Simulation summary

[r2SCAN] CuNi3Mg2 (02-21) (space group R-3m, No. 166), ISPIN = 1: surface energy = 1.71 J/m²
[r2SCAN] KMn5Ge3 (space group P4/nmm): volume = 18.9 Å³ per atom
[r2SCAN] Sc8La8SbAsSe12S8Br2 (space group P1, No. 1): net magnetic moment = 0.00 μB per atom
[r2SCAN] Al13Ti5Hf2 (100) (space group P4/mmm, No. 123): surface energy = 1.75 J/m²
[r2SCAN] Sc7GeN7 (space group P4/mmm): calculated band gap = 0.00 eV
[the study of doping limits (r2SCAN, against HSE06's band edges)] CaSrKNF2 (space group P2_1/m, No. 11): n-type doping limit below the conduction-band bottom = 0.97 eV, p-type doping limit above the valence-band top = 0.88 eV, lower doping limit = 0.88 eV
[r2SCAN] CoPdPt (space group R-3m): shear modulus = 84 GPa, Young's modulus = 223 GPa
[r2SCAN] Al3RuO6 (space group R3), (10-14) surface (remark: may be polar): surface energy = 1.91 J/m²
[r2SCAN+rVV10] Pt3Ta2Se4S4 (space group Pbam, No. 55): bulk modulus = 35 GPa
[HSE06] SrBaNa2K2O4 (space group P-3m1, No. 164): calculated band gap = 2.78 eV
[r2SCAN+rVV10] Cd2Tl6Br3Cl7 (31-1) (space group Cm, No. 8): surface energy = 0.30 J/m²
[the study of a defect (r2SCAN+rVV10, against HSE06's band edges)] Ba3SrC6 (space group Pm), N on C's site: defect's formation energy in mid-gap, under the growth that favours it = -0.34 eV
[r2SCAN] PbB2O4 (space group Pbcn, No. 60): formation energy = -2.24 eV per atom [experimental value: PbB2O4 (phase not stated): formation enthalpy -1556 kJ/mol, or -2.304 eV/atom (298 K)]
[r2SCAN] Pd2Ni3Fe (space group C2/m, No. 12): bulk modulus = 194 GPa
[r2SCAN+rVV10] Bi2InBa2F (211) (space group P4_2/mcm, No. 132): surface energy = 0.55 J/m²
[r2SCAN] Na3Sb3O14As2 (space group P2_1/c, No. 14): net magnetic moment = 0.00 μB per atom
[HSE06] scheelite-type MoCaO4 (space group I4_1/a, No. 88): formation energy = -2.55 eV per atom [experimental value: formation enthalpy -1546 kJ/mol, or -2.671 eV/atom (298 K, Kubaschewski's thermochemical tables)]
[r2SCAN+rVV10] AgYSe (space group Pnma, No. 62): shear modulus = 26 GPa, Young's modulus = 70 GPa
[HSE06] RuGe2 (space group C2/m, No. 12): calculated least direct gap = 0.43 eV
[r2SCAN] Mo2Zn3O9 (101) (space group P2_1/m, No. 11): surface energy = 0.44 J/m²
[r2SCAN] Be3ZnPo4 (space group P-43m), (100) surface: surface energy = 0.45 J/m²
[r2SCAN] Ti6O2N (0001) (space group P-31m, No. 162): work function = 4.13 eV
[r2SCAN] PbNa2S2 (space group P-3m1, No. 164): density = 4.33 g/cm³, cohesive energy = 3.18 eV/atom
[r2SCAN+rVV10] monoclinic PdSe2: bulk modulus = 59 GPa